DFT results

CrCuTe2 (P4/mmm) | DFT (PBE) (remark: doubtful) | DOS near EF (about ±0.2 eV) 0.522 states/eV per atom | average band velocity magnitude at EF 6.406 10⁵ m/s
HfWCSi (R3m) | PET-MAD-S 1.6 (machine-learned potential) | atomic volume 14.0 Å3/atom
TaNbSb2 (Pc, No. 7) | DFT (PBEsol) (remark: doubtful) | G_VRH 63.13 GPa | polycrystalline Young's modulus (Hill) 165.1 GPa | isotropic Poisson ratio (VRH) 0.308 | polycrystalline longitudinal sound velocity 4.676 km/s | polycrystalline shear wave velocity 2.465 km/s | Debye temperature from elastic constants 299.0 K
HgZnTe2 (P3m1, No. 156) | DFT (r2SCAN) (remark: doubtful: it includes the strain energy of another functional's geometry) | ΔEf -0.37 eV/atom
TiRu3Al2 (P-3m1, No. 164) | DFT (PBEsol) | DOS near EF (about ±0.2 eV) 0.618 states/eV per atom
PbSiGe2 (P3m1), -1.6% uniaxial strain along [1-100] | DFT (PBEsol) (remark: doubtful: the k-mesh, or the interpolation on it, may be too coarse) | DOS near EF (about ±0.2 eV) 0.145 states/eV per atom
PbCdSeTe (P3m1, No. 156) | WC | hole effective mass (harmonic mean over directions) 0.371 mₑ
TaMoCo3Ni3 (Pm, No. 6) | DFT (PBEsol) | DOS near EF (about ±0.2 eV) 0.735 states/eV per atom
Y2ScAlN4 (R3m, No. 160) | DFT (PBEsol) (remark: without LO-TO splitting) | ω_max(Γ) 637 cm-1
wurtzite AlN (P63mc), +1.2% uniaxial strain along [0001] | SevenNet-0 (machine-learned potential) | atomic volume 10.7 Å3/atom [lab value: unstrained AlN (P63mc): volume 10.43 Å³/atom (diffraction)]
MoRuN2 (Pnnm, No. 58) | MACE-MPA-0 (machine-learned potential) (remark: doubtful: the cells may differ in a second way, such as a distortion that only some of them made, so their differences needn't come from the stated change) | atomic volume 9.7 Å3/atom
Zn5S3Se2 (R3m), +4.5% shear strain between [11-20] and [1-100] | DFT (PBEsol) | hole effective mass (harmonic mean over directions) 0.341 mₑ | energy relative to the unstrained structure 4.034 meV atom⁻¹ | tangential stress 1.394 GPa